DFT results

As measured, Ba2TiO4 (P21/c) has a formation enthalpy of -2243 kJ/mol, or -3.321 eV per atom. r2SCAN meta-GGA gives barium orthotitanate (space group P21/c) a ΔE_f of -3.3 eV per atom.